Computed values

formula; symmetry; system; method; remark; result; experiment
Hf3GeO8; Cmmm, No. 65; at 12 GPa; PBEsol; -; electron effective mass 0.71 m_e; -
ordered Sn0.5Ge0.5; F-43m, No. 216; at 1.5 GPa; PBE; -; density of states at the Fermi level 0.036 states/eV per atom; -
ordered Cd0.5Zn0.5Ge2O5; Amm2, No. 38; -0.8% biaxial strain in the (001) plane; PBEsol; -; "energy relative to the unstrained cell 0.928 meV/atom; mean in-plane stress, positive in tension -1.496 GPa"; -
Li2AuIn; F-43m; at 5 GPa; PET-OMAD-S (machine-learned potential); without LO-TO splitting; highest zone-center phonon 390 cm-1; -
rock-salt titanium mononitride; Fm-3m, No. 225; -; WC; -; "density of states within about 0.2 eV of the Fermi level 0.406 states/eV per atom; mean Fermi velocity 7.259 10⁵ m/s"; -
bismuth tribromide; C2/m, No. 12; -; PBE+D3(BJ); -; calculated smallest direct gap 2.689 eV; -
HfSi2N4; R3m; -; PBEsol; -; "lowest optical phonon at the zone centre (negative if imaginary) 118.7 cm⁻¹; mean electronic relative permittivity 7.337"; -
LuCo4B; P6/mmm, No. 191; spins ferromagnetic; PBE; -; calculated band gap 0.0 eV; -
boron nitride; P-6m2, No. 187; -; LDA; without LO-TO splitting; highest zone-center phonon 1392 cm-1; BN (hexagonal, AA' stacking, P63/mmc): highest zone-centre phonon 1366 cm⁻¹ (Raman spectroscopy)
C3Si; P-4m2, No. 115; +1% biaxial strain in the (001) plane; PBEsol; -; volume 8 Å³/atom; -
ordered Si0.5Ge0.5; P3m1, No. 156; -; LDA; doubtful: the gap is so narrow that the bands may be inverted; electron effective mass 0.24 m_e; -
SrAl2ZrO6; Imm2; -0.8% biaxial strain in the (001) plane; PBE; -; "longest distance from Al to its first shell of neighbours 2.041 Å; strain normal to the (001) plane 0.446 %"; -
Li4PCl; R-3m, No. 166; -1% biaxial strain in the (0001) plane; LDA; -; volume 17 Å³/atom; -
Er2Mn6As5; I4/mmm; -; PBE; -; formation energy -0.4 eV/atom; -
CdZn2O3; Cm, No. 8; -; PBEsol; -; "lattice constant a 12.36 Å; lattice constant b 3.320 Å; lattice constant c 7.975 Å; density 6.131 g/cm³; mean distance to the nearest neighbour 1.998 Å; β of the conventional cell 105.5 °"; -
Mn2Ni2Nb2O9; P-3c1; -; PBE+U; -; formation energy -2.3 eV/atom; -
ZrNb5N6; R32, No. 155; at 1.5 GPa; PBE; -; volume 11 Å³/atom; -
Pt3Cd3Ga2; Pmm2, No. 25; -; PBEsol; -; "density 13.08 g/cm³; mean distance to the nearest neighbour 2.732 Å; lattice constant a 4.323 Å; lattice constant b 5.784 Å; lattice constant c 5.390 Å; mean distance from the Ga site to its first shell of neighbours 2.770 Å"; -
ordered Cd0.2Zn0.8S0.8Se0.2; R3m, No. 160; +1.5% biaxial strain in the (0001) plane, other dimensions held; PBEsol; -; electron effective mass 0.14 m_e; -
NiAgCu4Al2; R3m; -; EAM (force field); -; lowest optical phonon at the zone centre (negative if imaginary) 65.06 cm⁻¹; -
ordered Sn0.75Ge0.25S2; P2/m, No. 10; -; PBE+D3(BJ); -; electron effective mass 0.51 m_e; -
Ga3PAs2; P3m1; -; GFN1-xTB (tight binding); -; "shear modulus (Hill average) 31.59 GPa; Young's modulus (Hill average) 80.76 GPa; elastic constant C11 108.0 GPa; elastic constant C12 41.13 GPa; elastic constant C13 33.63 GPa; elastic constant C33 113.4 GPa"; -
indium(II) telluride; P-6m2, No. 187; +0.75% biaxial strain in the (0001) plane; PET-OMat-S+D3(BJ) (machine-learned potential); -; volume 36 Å³/atom; unstrained InTe (Fm-3m): volume 29.22 Å³/atom (diffraction)
Nb5Te4; I4/m, No. 87; -; r²SCAN; -; calculated band gap 0.0 eV; -
ordered Al0.5In0.5GaO3; P-3m1, No. 164; -; PBEsol; -; elastic Debye temperature 543.6 K; -
Hf6NiSb2; P-62m; -1% biaxial strain in the (0001) plane; PBEsol; -; "density of states within about 0.2 eV of the Fermi level 0.630 states/eV per atom; mean in-plane stress, positive in tension -2.463 GPa"; -
Al5BN6; P3m1, No. 156; at 7.5 GPa; r²SCAN; -; "lattice constant a 3.000 Å; lattice constant c 14.47 Å; density 3.383 g/cm³; mean distance to the nearest neighbour 1.783 Å; shortest distance from N to its first shell of neighbours 1.505 Å; longest distance from N to its first shell of neighbours 1.883 Å"; -
HgZn3S3Se; P3m1; -; PET-OMat-S (machine-learned potential); -; formation energy -0.6 eV/atom; -
HfCo3P2; P6/mmm; -; PBE; -; magnetic moment 0.2 μB/atom; -
ordered Al2P0.5Sb0.5Bi; Pmm2, No. 25; -; PET-OMat-S (machine-learned potential); -; volume 29 Å³/atom; -
SnPtS4; -; freestanding sheet, +2% uniaxial strain along a shortest lattice vector; HSE06; -; calculated smallest direct gap 2.615 eV; -
AuGaSeTe; R3m, No. 160; -; LDA; doubtful: it includes the strain energy of another functional's geometry; formation energy -0.1 eV/atom; -